Calculated properties

| Compound | Space group | Case | Method | Remark | Result | experiment |
|---|---|---|---|---|---|---|
| CdAg2GeTe3S | P1 | P1 order with 50% unlike pairs | TPSSh | - | computed energy band gap 0.47 eV | - |
| AuYO2 | P63/mmc | - | PBEsol | without LO-TO splitting | maximum zone-center phonon frequency (no LO-TO splitting) 684 cm-1 | - |
| Y2SiO5 (yttrium monosilicate) | Pnma | - | PBEsol | - | hole effective mass m_h* harmonically averaged over directions 1.911 mₑ | - |
| ordered PbGe0.75Sn0.25 | Cmm2 | - | LAK | - | R(589 nm) 40.64 %; n at 589 nm 3.506; k (589 nm) 1.823; n at 193 nm 0.737; k (193 nm) 1.989 | - |
| Zr5BSn3 | P63/mcm | - | PBEsol | - | computed energy band gap 0.00 eV | - |
| ZrV2S4 | Cm | on the lattice of ZrV2Se4 | LDA | - | N(E) within ~0.2 eV of E_F 0.565 states/eV per atom; maximum local spin moment 2.340 μ_B | - |
| Ba3SrTa2O9 | P63/m | at 9 GPa | HSE06 | - | computed energy band gap 5.67 eV | - |
| HgAsP | C2 | -1.2% uniaxial strain along [010] | HSE06 | - | computed energy band gap 0.00 eV | - |
| Sn2FeBa3O9 | P-3m1 | - | PBEsol | - | N(E) within ~0.4 eV of E_F 0.129 states/eV per atom; spin polarisation of the electronic states near the Fermi level 44.45 %; maximum local spin moment 3.043 μ_B | - |
| N3I (iodine azide) | Cmc21 | at 4 GPa | rev-vdW-DF2 | - | atomic volume 16.5 A^3/atom | - |
| HgTi2Zr2 | Cmmm | - | LDA (VWN) | - | N(E) within ~0.2 eV of E_F 1.239 states/eV per atom | - |
| PS | P-3m1 | - | evGW@r²SCAN | doubtful | computed lowest direct bandgap 0.740 eV | - |
| Pb2NbO4 | I4/mmm | - | MACE-MPA-0 (machine-learned potential) | - | formation energy -1.79 eV/atom | - |
| PbGeSi3 | Imm2 | - | PET-OMat-S (machine-learned potential) | - | K_0 59 GPa | - |
| Pd3ScIn2 | P4/mmm | - | BEEF-vdW | - | N(E) within ~0.2 eV of E_F 0.493 states/eV per atom; isotropic shear modulus μ (Hill approximation) 36.93 GPa; VRH Young's modulus 98.62 GPa; elastic stiffness constant C11 132.0 GPa; elastic stiffness constant C12 87.05 GPa; elastic stiffness constant C13 80.37 GPa | - |
| MoTa2SiC4 | P3m1 | - | r²SCAN | - | density 8.595 g cm⁻³; nearest-neighbor distance averaged over all atoms 1.982 Å; a 3.272 Å; mean Ta-site bond distance (CN = 4) 2.063 Å | - |
| C6H21BN3P | Cc | - | r²SCAN+D3(BJ) | - | computed energy band gap 5.25 eV | - |
| Ag2CoAl3 | P3m1 | - | MACE-MPA-0 (machine-learned potential) | - | elastic stiffness constant C44 27.94 GPa; Poisson's ratio (Hill) 0.343; longitudinal sound velocity v_l (polycrystalline) 4.676 km/s; transverse acoustic velocity v_T in polycrystalline form 2.283 km/s; Debye temperature derived from elastic moduli 306.4 K | - |
| HfZr7C4O | R3m | - | LAK | - | N(E) within ~0.4 eV of E_F 0.398 states/eV per atom | - |
| InSb (indium monoantimonide) | Pmna | -3% uniaxial strain along [001] | HSE06 | - | computed energy band gap 0.00 eV | unstrained InSb (sphalerite, F-43m): band gap = 0.17 eV (300 K, direct) |
| NbHfCGe | P-3m1 | +2.4% biaxial strain in the (11-20) plane | r²SCAN | - | strain perpendicular to the (11-20) plane -1.888 % | - |
| CoFeC | P2/m | spins 90° spiral | WC | - | maximum local spin moment 1.602 μ_B; ΔE vs. the FM-start solution 35.74 meV per Fe atom | - |
| Fe2Si (diiron silicide) | P-3m1 | +0.5% biaxial strain in the (0001) plane | LDA | - | energy difference ΔE with respect to the unstrained lattice 0.875 meV/atom; mean in-plane stress (negative in compression) 2.829 GPa | - |
| ScMgAg2Au3 | C2 | - | MACE-MPA-0 (machine-learned potential) | - | formation energy -0.38 eV/atom | - |
| Ti2Ca3O7 | Cmc21 | +1.5% biaxial strain in the (001) plane | PBEsol | - | energy difference ΔE with respect to the unstrained lattice 4.188 meV/atom; mean in-plane stress (negative in compression) 3.804 GPa | - |
| Zn2VSe4 | I-4 | +2.4% biaxial strain in the (001) plane | MGGAC | - | N(E) within ~0.2 eV of E_F 0.160 states/eV per atom; spin polarisation of the electronic states near the Fermi level 100 %; maximum local spin moment 1.238 μ_B | - |
| AuCaAs | I41md | - | PET-OMAD-S (machine-learned potential) | - | Debye temperature derived from elastic moduli 201.6 K | - |
| TiSe | Pnma | - | r²SCAN | - | atomic volume 17.6 A^3/atom | volume = 17.56 Å³/atom (diffraction) |
| AgPd2Cr | P4/mmm | at 4 GPa | HSE06 | - | magnetization M 0.96 μB per atom | - |
| MgSnPbSe3 | Imm2 | - | r²SCAN-L | - | computed lowest direct bandgap 1.090 eV | - |
| NiLuC2 | P4/nmm | - | r²SCAN+rVV10 | - | N(E) within ~0.2 eV of E_F 0.386 states/eV per atom | - |
| GeC (germanium carbide) | P-4m2 | - | HSEsol | - | N(E) within ~0.2 eV of E_F 0.073 states/eV per atom | - |